Calculations on the (110) surface of MgNiN (space group P4/mmm) (13.2 Å film) with PBEsol yield a DOS within ~0.2 eV of EF of 0.591 states/eV per atom and a spin polarisation of the electronic states near the Fermi level of -2.40 %. Calculations on a neutral Br monovacancy (V_Br) (next to 1 Hg) in Br6Cs2HgPt (space group I4/mmm) (30-atom host supercell) with r²SCAN yield a mean outward displacement of first-shell atoms from the defect site of -0.011 Å and a maximum atomic displacement in the host lattice of 0.275 Å. With r²SCAN, we obtain for MgNiP(100) (space group P4/nmm) (9.4 Å thick layer) a calculated band gap of 0.00 eV. Calculations on a neutral Ca vacancy in CaSO4 (space group I41/a) (24-atom cell, from the pure elements) with PBEsol yield a formation energy E_f of 10.43 eV. Calculations on Ca incorporated on the Ta sublattice (Ca_Ta) (12-fold site) in B2Ta3 (space group P4/mbm) (1-in-18 replacement) with HSE06 yield a substitutional energy of 5.08 eV. Calculations on a neutral Te monovacancy (V_Te) (site 3 of 3) in a sheet of Bi2Te3 (30-atom host supercell) with HSE12 yield a VBM depth below vacuum of 5.19 eV. Calculations on a neutral O monovacancy (V_O) in BrI2NbO (space group C2) (30-atom host supercell) with HSE06+D3(BJ) yield a calculated widest band gap in the vicinity of the Fermi level of 0.793 eV, a calculated energy gap between occupied and unoccupied states of 0.583 eV and a net spin magnetic moment per cell of 2 μ_B. Calculations on CGe3 (space group R-3m) with PBEsol yield a Debye characteristic temperature from elastic data of 399.8 K. Calculations on neutral interstitial P (P_i) in CrFO4P (space group C2/c) (28-atom host supercell) with r²SCAN yield a maximum atomic displacement in the host lattice of 2.967 Å. Calculations on M'-GdO4Ta with SevenNet-l3i5 (machine-learned potential) yield a cell volume per atom of 13.0 A^3/atom. Measurements on it find a volume of 12.61 Å³/atom (diffraction). Calculations on BNi2Rh4Ti2(101) (space group I4/mmm) (17.7 Å thick layer) with HSE06 yield a vacuum work function of 5.23 eV. Calculations on Zn incorporated on the Co sublattice (Zn_Co) in BCoLaRh2 (space group P2/m) (1-in-6 replacement) with PET-OMat-S (machine-learned potential) yield a substitutional energy of 0.03 eV. With HSE06, we obtain for AsAuSr(11-20) (space group P-6m2) (4.4 Å thick layer) a calculated Eg^dir of 1.108 eV. With LDA, we obtain for Cu3Sn (space group P63/mmc) a DOS within ~0.4 eV of EF of 0.257 states/eV per atom. With r²SCAN, we obtain for the (100) surface of In2TiO3 (space group Pnma) (17.9 Å film) a conduction band minimum below the vacuum level of 3.29 eV. With r²SCAN, we obtain for Pb incorporated on the Ga sublattice (Pb_Ga) (next to 2 N) in As2Ga3N (space group C2221) (1-in-12 replacement) a lattice constant a of 5.363 Å, a unit cell dimension b of 15.76 Å, a lattice constant c of 5.381 Å, a mean dopant-site bond length (CN = 2) of 2.401 Å and a ΔV_atom/V_atom of 4.378 %.